Simulation summary

| crystal | symmetry | system | functional | remark | result | measured |
|---|---|---|---|---|---|---|
| LaB$_4$C$_4$ | P$\bar{6}$m2 | +1.2% biaxial strain in the (0001) plane | r²SCAN | - | cell parameter a 5.461 Å; lattice parameter c 4.629 Å; ρ 3.198 g cm⁻³; mean nearest-neighbour (NN) spacing 1.703 Å; d$_{min}$(C–first shell) 1.550 Å; distance from C to its farthest first-shell neighbor 1.587 Å | - |
| Pt$_3$Ir$_2$Co$_5$ | P3m1 | +1.5% biaxial strain in the (0001) plane | r²SCAN | - | cell parameter a 2.717 Å; lattice parameter c 21.02 Å; ρ 15.63 g cm⁻³; mean nearest-neighbour (NN) spacing 2.541 Å; d$_{min}$(Ir–first shell) 2.600 Å; distance from Ir to its farthest first-shell neighbor 2.816 Å | - |
| Ti$_3$STe$_5$ | P3m1 | +2% biaxial strain in the (0001) plane | r2SCAN+D3(BJ) | - | cell parameter a 3.773 Å; lattice parameter c 19.29 Å; ρ 5.682 g cm⁻³; mean nearest-neighbour (NN) spacing 2.700 Å; d$_{min}$(Te–first shell) 2.762 Å; distance from Te to its farthest first-shell neighbor 2.822 Å | - |
| VAg8 | I4/mmm | spins ferromagnetic | GGA-PBEsol | - | cell parameter a 8.578 Å; lattice parameter c 4.050 Å; ρ 10.18 g cm⁻³; mean nearest-neighbour (NN) spacing 2.844 Å | - |
| Pb2TeSe6 | P-31m | - | r2SCAN+D3(BJ) | doubtful | cell parameter a 7.165 Å; lattice parameter c 5.221 Å | - |
| Sr$_2$MnZnO$_2$SeS | P3m1 | - | HSE | - | cell parameter a 4.001 Å; lattice parameter c 23.78 Å; ρ 4.417 g cm⁻³; mean nearest-neighbour (NN) spacing 2.193 Å | - |
| Ag$_2$HgPbS$_2$Te$_2$ | C2 | +2% uniaxial strain along [010] | r²SCAN | - | cell parameter a 13.69 Å; b-axis lattice constant 6.275 Å; lattice parameter c 6.174 Å; ρ 6.570 g cm⁻³; mean nearest-neighbour (NN) spacing 2.607 Å; d$_{min}$(Pb–first shell) 2.589 Å | - |
| MAX-phase V$_2$GaC | - | - | r²SCAN | - | cell parameter a 2.917 Å; lattice parameter c 12.79 Å; ρ 6.471 g cm⁻³; mean nearest-neighbour (NN) spacing 2.180 Å; d$_{min}$(Ga–first shell) 2.692 Å; distance from Ga to its farthest first-shell neighbor 2.917 Å | a = 2.93, c = 12.84 Å (MAX phase), density = 6.39 g/cm³ (theoretical density from lattice parameters) |
| C$_{10}$H$_4$Cl$_5$NO$_2$S | P$\bar{1}$ | -1% uniaxial strain along [001] | r2SCAN+D3(BJ) | - | cell parameter a 6.652 Å; b-axis lattice constant 10.61 Å; lattice parameter c 10.60 Å; ρ 1.828 g cm⁻³; mean nearest-neighbour (NN) spacing 1.343 Å; d$_{min}$(S–first shell) 1.733 Å | C10H4Cl5NO2S (P-1): a = 6.65, b = 10.787, c = 10.857 Å (single crystal, 293.5 K, single-crystal X-ray diffraction, on the paper's own axes) |
| BaMn2As2 | I4/mmm | - | GGA-PBEsol | - | cell parameter a 4.009 Å; lattice parameter c 13.02 Å; ρ 6.299 g cm⁻³; mean nearest-neighbour (NN) spacing 2.636 Å | a = 4.169, c = 13.473 Å (tetragonal ThCr2Si2-type, single crystal, 293 K, single-crystal x-ray diffraction) |
| Ga$_4$Al$_2$PSb$_5$ | P3m1 | +0.75% uniaxial strain along [1-100] | r²SCAN | - | cell parameter a 4.272 Å; lattice parameter c 21.05 Å; ρ 4.879 g cm⁻³; mean nearest-neighbour (NN) spacing 2.583 Å; d$_{min}$(Sb–first shell) 2.625 Å; distance from Sb to its farthest first-shell neighbor 2.686 Å | - |
| RuPd$_3$Ge$_2$Si$_2$ | P4mm | +0.75% biaxial strain in the (001) plane | GGA-PBEsol | - | cell parameter a 3.367 Å; lattice parameter c 10.23 Å; ρ 8.897 g cm⁻³; mean nearest-neighbour (NN) spacing 2.482 Å; d$_{min}$(Pd–first shell) 2.462 Å; distance from Pd to its farthest first-shell neighbor 2.962 Å | - |
| Co$_3$Pd | P6$_3$/mmc | no spin | r²SCAN | - | cell parameter a 5.063 Å; lattice parameter c 4.070 Å; ρ 10.41 g cm⁻³; mean nearest-neighbour (NN) spacing 2.441 Å | - |
| ZrFeMnGe2 | I-4m2, #119 | external pressure of 1.5 GPa | GGA-PBEsol | - | cell parameter a 3.736 Å; lattice parameter c 10.54 Å; ρ 7.843 g cm⁻³; mean nearest-neighbour (NN) spacing 2.461 Å; d$_{min}$(Mn–first shell) 2.350 Å; distance from Mn to its farthest first-shell neighbor 2.642 Å | - |
| Sn6H16O4P2 | P-1 | -0.75% biaxial strain in the (100) plane | HSE06+D3 | - | cell parameter a 5.741 Å; b-axis lattice constant 7.473 Å; lattice parameter c 11.32 Å; ρ 3.119 g cm⁻³; mean nearest-neighbour (NN) spacing 1.557 Å; d$_{min}$(Sn–first shell) 1.696 Å | - |
| CrPd3 | I4/mmm | - | r²SCAN | - | cell parameter a 3.921 Å; lattice parameter c 15.46 Å; ρ 10.38 g cm⁻³; mean nearest-neighbour (NN) spacing 2.746 Å; d$_{min}$(Cr–first shell) 2.747 Å; distance from Cr to its farthest first-shell neighbor 2.772 Å | - |
| Ba2FeTaO6 | P4/mmm | -1.6% biaxial strain in the (001) plane | r²SCAN | not the ground state | cell parameter a 3.960 Å; lattice parameter c 8.462 Å; ρ 7.601 g cm⁻³; mean nearest-neighbour (NN) spacing 2.135 Å; d$_{min}$(Fe–first shell) 1.980 Å; distance from Fe to its farthest first-shell neighbor 2.254 Å | - |
| orthorhombic BeSiN$_2$ | Pna2$_1$ | - | GGA-PBEsol | - | cell parameter a 4.976 Å; b-axis lattice constant 5.744 Å; lattice parameter c 4.676 Å; ρ 3.236 g cm⁻³; mean nearest-neighbour (NN) spacing 1.746 Å; d$_{min}$(N–first shell) 1.741 Å | a = 2.869, c = 4.668 Å (mean value; basic cell, superstructure ignored, on the paper's own axes), density = 3.24 g/cm³ (298 K, X-ray) |
| rock-salt ZnO | - | -1% uniaxial strain along [111] | HSE | - | cell parameter a 4.268 Å; ρ 6.952 g cm⁻³; mean nearest-neighbour (NN) spacing 2.134 Å; d$_{min}$(Zn–first shell) 2.134 Å; distance from Zn to its farthest first-shell neighbor 2.134 Å; strain averaged over the two transverse directions 0.279 % | ZnO (rock-salt (NaCl), Fm-3m): a = 4.28 Å (metastable, retained after pressure release, energy-dispersive X-ray diffraction); unstrained ZnO (rock salt, Fm-3m): density = 6.91 g/cm³ |
| Ta2VO6 | P42/mnm | +2% biaxial strain in the (001) plane | r²SCAN | not the ground state | cell parameter a 4.875 Å; lattice parameter c 9.003 Å; ρ 7.899 g cm⁻³; mean nearest-neighbour (NN) spacing 2.003 Å; d$_{min}$(Ta–first shell) 1.980 Å; distance from Ta to its farthest first-shell neighbor 2.028 Å | unstrained Ta2VO6 (P42/mnm): a = 4.667, c = 9.129 Å (diffraction) |
| 3R-TaS$_2$ | - | -0.5% biaxial strain in the (0001) plane | r2SCAN+D3(BJ) | - | cell parameter a 3.304 Å; lattice parameter c 18.33 Å; ρ 7.044 g cm⁻³; mean nearest-neighbour (NN) spacing 2.462 Å; d$_{min}$(S–first shell) 2.461 Å; distance from S to its farthest first-shell neighbor 2.464 Å | unstrained TaS2 (3-layer polytype, R3m): a = 3.32, c = 17.94 Å (powder X-ray diffraction); unstrained TaS2 (hexagonal): density = 6.86 g/cm³ (298 K) |
| cubic V$_3$Si | - | +0.75% uniaxial strain along [111] | r²SCAN | - | cell parameter a 4.686 Å; ρ 5.841 g cm⁻³; mean nearest-neighbour (NN) spacing 2.412 Å; d$_{min}$(Si–first shell) 2.619 Å; distance from Si to its farthest first-shell neighbor 2.620 Å; strain averaged over the two transverse directions -0.272 % | unstrained V3Si (Pm-3n): density = 5.67 g/cm³ (X-ray); unstrained V3Si (cubic, Pm-3n): a = 4.719 Å (single crystal, 80 K, plastically deformed under 10%, 24.9 at% Si, Kossel X-ray diffraction) |
| Mo$_2$IrAg$_2$Pt$_3$ | Pmm2 | -1% uniaxial strain along [001] | r²SCAN | - | cell parameter a 2.759 Å; b-axis lattice constant 4.573 Å; lattice parameter c 9.760 Å; ρ 15.98 g cm⁻³; mean nearest-neighbour (NN) spacing 2.759 Å; d$_{min}$(Pt–first shell) 2.759 Å | - |
| VHfS$_4$ | I$\bar{4}$ | spins alternating (001) planes | GGA-PBEsol | - | cell parameter a 5.362 Å; lattice parameter c 10.04 Å; ρ 4.114 g cm⁻³; mean nearest-neighbour (NN) spacing 2.226 Å | - |
| Sc$_2$CuAgO$_4$ | C2/m | at 3 GPa | r²SCAN | - | cell parameter a 24.29 Å; b-axis lattice constant 3.194 Å; lattice parameter c 5.516 Å; ρ 5.173 g cm⁻³; mean nearest-neighbour (NN) spacing 1.972 Å; d$_{min}$(Cu–first shell) 1.852 Å | - |
| CrSCl | Pmmn | -1% biaxial strain in the (001) plane | rev-vdW-DF2 | - | cell parameter a 3.392 Å; b-axis lattice constant 4.681 Å; lattice parameter c 7.409 Å; ρ 3.373 g cm⁻³; mean nearest-neighbour (NN) spacing 2.359 Å; d$_{min}$(Cl–first shell) 2.355 Å | - |
| y-Y$_2$Si$_2$O$_7$ | - | -0.5% biaxial strain in the (010) plane | r²SCAN | - | cell parameter a 5.016 Å; b-axis lattice constant 8.106 Å; lattice parameter c 7.307 Å; ρ 4.087 g cm⁻³; mean nearest-neighbour (NN) spacing 1.724 Å; d$_{min}$(O–first shell) 1.606 Å | Y2Si2O7 (P21/m): a = 5.036, b = 8.065, c = 7.327 Å (single crystal, single-crystal X-ray diffraction, on the paper's own axes); unstrained Y2Si2O7 (phase not stated): density = 4.06 g/cm³ |
| Ti$_2$AlN | P6$_3$/mmc | +0.8% uniaxial strain along [0001] | r²SCAN | - | cell parameter a 2.976 Å; lattice parameter c 13.72 Å; ρ 4.316 g cm⁻³; mean nearest-neighbour (NN) spacing 2.270 Å; d$_{min}$(Ti–first shell) 2.082 Å; distance from Ti to its farthest first-shell neighbor 2.082 Å | unstrained Ti2AlN (H phase, P63/mmc): density = 4.3 g/cm³ (from X-ray lattice parameters); unstrained Ti2AlN (H phase, hexagonal, P63/mmc): a = 2.994, c = 13.61 Å |
| Ti$_2$NbCo$_4$Ge$_4$ | Immm | +1.5% biaxial strain in the (010) plane | r²SCAN | - | cell parameter a 3.745 Å; b-axis lattice constant 6.422 Å; lattice parameter c 12.59 Å; ρ 7.840 g cm⁻³; mean nearest-neighbour (NN) spacing 2.425 Å; d$_{min}$(Ti–first shell) 2.709 Å | - |
| Zn$_2$LaAuTe$_4$ | P2/m | - | r²SCAN | doubtful: the cell's symmetry or starting geometry may have kept it from a lower structure | cell parameter a 7.184 Å; b-axis lattice constant 4.391 Å; lattice parameter c 7.379 Å; ρ 7.261 g cm⁻³; mean nearest-neighbour (NN) spacing 2.749 Å; d$_{min}$(Zn–first shell) 2.600 Å | - |
| Y$_3$Cu$_2$Pd$_2$Ga$_4$ | Cm | +4.5% biaxial strain in the (001) plane | r²SCAN | - | cell parameter a 16.43 Å; b-axis lattice constant 4.333 Å; lattice parameter c 6.685 Å; ρ 7.005 g cm⁻³; mean nearest-neighbour (NN) spacing 2.660 Å; d$_{min}$(Pd–first shell) 2.543 Å | - |
| rhombohedral Cr$_2$Se$_3$ | - | -1% biaxial strain in the (0001) plane | GGA-PBEsol | - | cell parameter a 6.176 Å; lattice parameter c 17.34 Å; ρ 5.928 g cm⁻³; mean nearest-neighbour (NN) spacing 2.474 Å; d$_{min}$(Se–first shell) 2.469 Å; distance from Se to its farthest first-shell neighbor 2.544 Å | unstrained Cr2Se3 (M (monoclinic, I2/m), C2/m): density = 5.84 g/cm³ (X-ray density); unstrained Cr2Se3 (R-3): a = 6.25, c = 17.28 Å (diffraction) |